Computed values

Within rev-vdW-DF2, Sc4GaN5 (Immm) (on the lattice of Sc4InN5) is found to have a calculated band-gap energy of 0.42 eV.
Within DFT (PBEsol), ThNBr (thorium nitride bromide) (P4/nmm) (ε_biax = -1.5% in the (001) plane) (remark: doubtful: it relaxed to a cell whose proportions differ from the given one's by over 8%) is found to have a calculated band-gap energy of 2.29 eV.
InAl3N2As2 (P3m1) was studied in r²SCAN-L, where its calculated band-gap energy equals 0.00 eV.
Ba2HfS2Se2 (I4/mmm) (+2.4% biaxial strain in the (001) plane, other dimensions held) was studied in HSE06 hybrid DFT, where its calculated band-gap energy equals 1.47 eV.
Within HSE06 hybrid DFT, SrZnO2 (Cmcm) (on the lattice of BaZnO2) is found to have a calculated band-gap energy of 3.15 eV. When SrZnO2 (Pnma) is measured, the band gap is 3.95 eV (nanostructure, optical absorption edge).
Within HSE06 hybrid DFT, TiGeO4 (I-4m2) (-2.4% biaxial strain in the (110) plane) is found to have a calculated band-gap energy of 4.08 eV.
Within r2SCAN meta-GGA, SrMg2In2 (I4/mmm) is found to have a calculated band-gap energy of 0.00 eV.
Within HSE06 hybrid DFT, RbCuO (Cmcm) is found to have a calculated band-gap energy of 2.42 eV.
Within M06, SbInF6 (R-3) is found to have a calculated band-gap energy of 5.11 eV.
Within PBEsol+D3(BJ), Ag2CdGeS4 (I-42m) (-1% axial strain in the [100] direction) is found to have a calculated band-gap energy of 0.55 eV. In experiments on unstrained Ag2CdGeS4 (orthorhombic, Pna2_1, Pna21), the band gap is 2.32 eV.
Pt6SiGe (I-42m) was studied in HSE06 hybrid DFT, where its calculated band-gap energy equals 0.00 eV.
Within MGGAC, Al4NP2As (P-4m2) is found to have a calculated band-gap energy of 1.82 eV.